InGa5Sc2N8 in P-42m, +2% uniaxial strain along [001]
functional: PET-OMAD-S (machine-learned potential)
volume: 12.6 Å³ per atom

CrSi2-type tantalum digermanide, uniaxially strained by +1.5% along [0001]
functional: optB88-vdW
volume: 16.9 Å³ per atom
experiment: unstrained TaGe2 (P6222): volume 15.79 Å³/atom (diffraction)

WMoO6 in P4/mmm, at 7.5 GPa
functional: DFT (PBEsol)
volume: 13.3 Å³ per atom

Hg3PAs in P-6m2
functional: SevenNet-l3i5 (machine-learned potential)
volume: 26.7 Å³ per atom

InGa3Se3S in P3m1, +1.5% uniaxial strain along [1-100]
functional: PET-MAD-S 1.6+D3(BJ) (machine-learned potential)
volume: 24.9 Å³ per atom

cadmium zinc telluride CdZnTe2 in R3m
functional: DFT (r2SCAN)
volume: 31.8 Å³ per atom

inverse spinel MgGa2O4 in Imma
functional: GFN1-xTB (tight binding)
volume: 10.6 Å³ per atom

platinum telluride PtTe in R-3m, (0001) biaxial strain, ε = +1%
functional: PBE+D3(BJ)
volume: 22.5 Å³ per atom
experiment: unstrained PtTe (R-3m): volume 22.65 Å³/atom (diffraction)

hafnium niobium silicide HfNbSi2 in Immm
functional: DFT (r2SCAN)
volume: 16.6 Å³ per atom

Ga5As3Sb2 in Cm, -2.4% biaxial strain in the (001) plane
functional: MACE-MPA-0 (machine-learned potential)
volume: 25.3 Å³ per atom

strontium magnesium oxide SrMgO2 in R-3m, at p = 4 GPa
functional: PET-MAD-S 1.6 (machine-learned potential)
volume: 12.6 Å³ per atom

β-trisilicon tetranitride in P63/m, uniaxially strained by -1.5% along [0001]
functional: GFN1-xTB (tight binding)
volume: 11.2 Å³ per atom
experiment: unstrained Si3N4 (P63/m): volume 10.39 Å³/atom (150 K, diffraction)

scandium indium gallium oxide ScInGa2O6 in P-3m1
functional: PET-MAD-S 1.6 (machine-learned potential)
volume: 11.3 Å³ per atom

Pd3P2S8 in P-3m1
functional: rev-vdW-DF2
volume: 22.7 Å³ per atom
experiment: volume 22.54 Å³/atom (diffraction)

CsCl-type RbI in Pm-3m
functional: DFT (PBE)
volume: 45.4 Å³ per atom
experiment: RbI (Fm-3m): volume 49.21 Å³/atom (diffraction)

TaSbO5 in Pm, uniaxially strained by +1.2% along [010]
functional: DFT (PBEsol)
volume: 14.3 Å³ per atom